Simulation summary

When tetragonal SrRh₂SiAs (I4mm, tetragonal) is calculated with r2SCAN, the a-axis length is 4.137 Å and the length of lattice vector c is 10.79 Å. We ran PBEsol on monoclinic YAu₆Al (C2/m, monoclinic) and found that its a-axis length is 9.226 Å, its b-axis lattice constant is 4.302 Å, its length of lattice vector c is 7.859 Å, its density is 15.15 g/cc, its avg. NN distance r_NN is 2.743 Å and its β angle of the conventional unit cell is 114.2 °. We ran r2SCAN on Fe substituting for Ir (site 2 of 2) in Zr4MoIr3 (I4/mmm) (1 in 12) and found that its a-axis length is 4.682 Å, its length of lattice vector c is 12.98 Å, its ⟨d⟩ from the doped site to its 8 NNs is 2.830 Å and its per-atom volume change ΔV/V_0 is -0.312 %. When Cl at the S position (Cl_S) (next to 2 Pd and 1 Pt) in monoclinic PtPdS₄ (C2/m, monoclinic) (substituted fraction x = 1/24) is calculated with r²SCAN+D3(BJ), the a-axis length is 11.18 Å, the b-axis lattice constant is 3.518 Å, the length of lattice vector c is 6.090 Å, the ⟨d⟩ from the doped site to its 3 NNs is 2.548 Å and the per-atom volume change ΔV/V_0 is 0.337 %. We ran r2SCAN on monoclinic AgRhF₄ (P2₁/c, monoclinic) and found that its a-axis length is 6.085 Å, its b-axis lattice constant is 4.975 Å and its length of lattice vector c is 5.223 Å. When CsAgO (I4/mmm) is calculated with r2SCAN, the a-axis length is 10.26 Å and the length of lattice vector c is 6.193 Å. When CsAgO (I4/mmm) is measured, a = 10.243, c = 6.168 Å (diffraction). When a thin film exposing the (110) face of Ti₅Ru₃ (around 9 Å in thickness) is calculated with PBEsol, the a-axis length is 4.313 Å, the b-axis lattice constant is 12.55 Å, the avg. NN distance r_NN is 2.531 Å and the thickness excluding van der Waals radii is 6.457 Å. We ran PBEsol on Lu substituting for Sc in BaSc2Ni9 (R-3m) (25% Lu) and found that its a-axis length is 4.918 Å, its length of lattice vector c is 23.60 Å, its ⟨d⟩ from the doped site to its 16 NNs is 2.917 Å and its per-atom volume change ΔV/V_0 is 0.925 %. When monoclinic InGa₃BP₅ (Cm, monoclinic) is calculated with PBEsol, the a-axis length is 6.538 Å, the b-axis lattice constant is 3.787 Å, the length of lattice vector c is 15.77 Å, the density is 4.203 g/cc, the avg. NN distance r_NN is 2.256 Å and the avg. distance from Ga to its 4 NNs is 2.333 Å. We ran r2SCAN on Sb at the Te position (Sb_Te) in orthorhombic CaScCuS₂Te (Cmcm, orthorhombic) (substituted fraction x = 1/6) and found that its a-axis length is 3.802 Å, its b-axis lattice constant is 13.63 Å, its length of lattice vector c is 10.51 Å, its ⟨d⟩ from the doped site to its 2 NNs is 2.533 Å and its per-atom volume change ΔV/V_0 is 0.204 %. We ran r²SCAN+rVV10 on Pt at the Sb position (Pt_Sb) (site 1 of 2) in trigonal GeSb₄Te₇ (substituted fraction x = 1/16) and found that its a-axis length is 4.252 Å, its length of lattice vector c is 23.93 Å, its ⟨d⟩ from the doped site to its 6 NNs is 2.786 Å and its per-atom volume change ΔV/V_0 is -1.684 %. When Al at the Zn position (Al_Zn) in hexagonal Mg₂ZnBN₃ (P6₃/mmc, hexagonal) (substituted fraction x = 1/6) is calculated with r2SCAN, the a-axis length is 3.456 Å, the length of lattice vector c is 16.38 Å, the ⟨d⟩ from the doped site to its 3 NNs is 1.872 Å and the per-atom volume change ΔV/V_0 is 0.044 %. We ran r2SCAN on F at the O position (F_O) (next to 4 Sn) in a sheet of Sn₃CuO₄ (substituted fraction x = 1/16) and found that its a-axis length is 4.029 Å, its b-axis lattice constant is 7.097 Å, its thickness excluding van der Waals radii is 2.644 Å, its ⟨d⟩ from the doped site to its 4 NNs is 2.372 Å and its relative variation of the area per atom is 0.464 %. We ran r2SCAN on Pd at the Ru position (Pd_Ru) in rhombohedral VRuCoSi₃ (R3m, rhombohedral) (substituted fraction x = 1/4) and found that its a-axis length is 3.848 Å, its length of lattice vector c is 19.70 Å, its ⟨d⟩ from the doped site to its 8 NNs is 2.480 Å and its per-atom volume change ΔV/V_0 is 0.539 %. When Ga substituting for Mo in MoO3-II (P21/m) (1 in 8) is calculated with r²SCAN+rVV10, the a-axis length is 3.961 Å, the b-axis lattice constant is 3.671 Å, the length of lattice vector c is 7.112 Å, the ⟨d⟩ from the doped site to its 4 NNs is 1.907 Å and the per-atom volume change ΔV/V_0 is 2.102 %. When hexagonal ScTe (P6₃/mmc, hexagonal) is calculated with r2SCAN, the a-axis length is 4.131 Å and the length of lattice vector c is 13.75 Å. In the lab, ScTe (P63/mmc) shows a = 4.097, c = 13.602 Å (293 K, diffraction). When a thin film exposing the (001) face of TiIn (film thickness ca. 10 Å, Miller–Bravais indices {10-10} in the underlying hexagonal lattice) is calculated with PBEsol, the a-axis length is 2.996 Å, the b-axis lattice constant is 4.851 Å, the avg. NN distance r_NN is 2.910 Å and the thickness excluding van der Waals radii is 8.604 Å. When Sn at the Sb position (Sn_Sb) (3-fold site) in monoclinic Ra₃Mg₂Sb₄ (C2/m, monoclinic) (substituted fraction x = 1/16) is calculated with r2SCAN, the a-axis length is 18.75 Å, the b-axis lattice constant is 4.925 Å, the length of lattice vector c is 8.049 Å, the ⟨d⟩ from the doped site to its 3 NNs is 2.886 Å and the per-atom volume change ΔV/V_0 is 0.342 %. We ran r2SCAN on In at the Pb position (In_Pb) in cubic PbNbO₃ (Pm3̄m, cubic) (14.3% In-doped) and found that its a-axis length is 4.055 Å, its ⟨d⟩ from the doped site to its 12 NNs is 2.928 Å and its per-atom volume change ΔV/V_0 is -0.224 %. We ran r2SCAN on orthorhombic Ti₂VSi₂Ge (Cmmm, orthorhombic) and found that its a-axis length is 3.551 Å, its b-axis lattice constant is 4.313 Å, its length of lattice vector c is 11.20 Å, its density is 5.333 g/cc, its avg. NN distance r_NN is 2.548 Å and its minimum distance between any two atoms is 2.494 Å. We ran r2SCAN on In at the Zn position (In_Zn) in cubic ordered Zr₀.₅Ti₀.₅Zn₂ (F4̄3m, cubic) (substituted fraction x = 1/16) and found that its a-axis length is 7.279 Å, its ⟨d⟩ from the doped site to its 6 NNs is 2.664 Å and its per-atom volume change ΔV/V_0 is 2.447 %. When Ti4CuBi2 (C2/c) is calculated with r2SCAN, the a-axis length is 11.68 Å, the b-axis lattice constant is 10.64 Å and the length of lattice vector c is 4.821 Å. We ran r2SCAN on tetragonal Lu₂Au₂In (P4/mbm, tetragonal) and found that its a-axis length is 7.758 Å, its length of lattice vector c is 3.680 Å, its density is 12.88 g/cc, its avg. NN distance r_NN is 2.903 Å and its minimum distance between any two atoms is 2.858 Å. When monoclinic Y₂Ni₂Si (C2/m, monoclinic) is calculated with r2SCAN, the a-axis length is 6.581 Å, the b-axis lattice constant is 8.472 Å, the length of lattice vector c is 4.026 Å, the density is 6.045 g/cc, the avg. NN distance r_NN is 2.597 Å and the avg. distance from Ni to its 10 NNs is 2.743 Å.